DFT results

Crystal & Space group & Case & Method & Result & observed \\
\hline
cubic perovskite lanthanum aluminum oxide & - & - & r²SCAN+D3(BJ) & calculated min. direct gap 4.149 eV & LaAlO3 (perovskite, R-3c): band gap 5.6 eV \\
HfZrSi$_{4}$C$_{6}$ & Cm, no. 8 & under biaxial strain of +2% in the (001) plane, other dimensions fixed & GW (G0W0 from r²SCAN) & calculated min. direct gap 1.087 eV & - \\
CdTiO3 & Pna21 & - & HSE06 hybrid DFT & calculated min. direct gap 3.999 eV & CdTiO3 (Pnma): band gap 2.8 eV (powder, diffuse reflectance) \\
Ga$_{3}$B$_{3}$As$_{4}$Sb$_{2}$ & P3m1, no. 156 & - & HSE06 hybrid DFT & calculated min. direct gap 0.617 eV & - \\
Ge$_{3}$H$_{12}$AlN & R3m, no. 160 & - & HSE06 hybrid DFT & calculated min. direct gap 5.379 eV; harmonic mean of the directional hole effective masses 1.726 m_0 & - \\
HgAs$_{2}$ & Pna2$_{1}$, no. 33 & in the unit cell of ZnAs$_{2}$ & LAK & calculated min. direct gap 1.132 eV & - \\
Cd$_{3}$ZnSeTe$_{3}$ & P3m1, no. 156 & - & r2SCAN meta-GGA & calculated min. direct gap 0.899 eV & - \\
gold trichloride & P2$_{1}$/c, no. 14 & under an applied pressure of 8 GPa & evGW0@PBEsol & calculated min. direct gap 2.648 eV & - \\
strontium bromide & R$\bar{3}$m, no. 166 & - & HSE06+D3 & calculated min. direct gap 5.557 eV; Hill-averaged shear modulus G$_{H}$ 5.86 GPa; Young's modulus (Voigt–Reuss–Hill average) 15.00 GPa; elastic modulus C$_{11}$ 31.82 GPa; elastic modulus C$_{12}$ 10.07 GPa; elastic modulus C$_{13}$ 7.01 GPa & - \\
MgHgZn$_{3}$Te$_{5}$ & Imm2, no. 44 & - & rSCAN & calculated min. direct gap 1.207 eV & - \\
β-gallium(II) selenide & - & +2% [11$\bar{2}$0] uniaxial strain & HSE06+D3 & calculated min. direct gap 1.738 eV; energy difference ΔE with respect to the unstrained lattice 3.103 meV/atom; uniaxial normal stress (compression negative) 1.749 GPa & unstrained GaSe (P63/mmc): smallest direct gap 1.97 eV (powder, diffuse reflectance) \\
Cs$_{2}$NaLi$_{2}$Br$_{5}$ & P1, no. 1 & uniaxial ε_[100] = +3%, ε$_{⊥}$ = 0 & GGA-PBEsol & calculated min. direct gap 4.094 eV & - \\
ordered Hg$_{0.5}$Zn$_{0.5}$Se & Cm, no. 8 & - & HSE06 hybrid DFT & calculated min. direct gap 0.745 eV & - \\
NaNCO & Cmcm, no. 63 & in the unit cell of AgNCO & HSE06 hybrid DFT & calculated min. direct gap 6.430 eV & - \\
MgCd2Zn3Te6 & Cm & - & r²SCANh & calculated min. direct gap 1.950 eV & - \\
In$_{2}$HfZrF$_{10}$ & Cm, no. 8 & - & Hartree-Fock & calculated min. direct gap 9.866 eV & - \\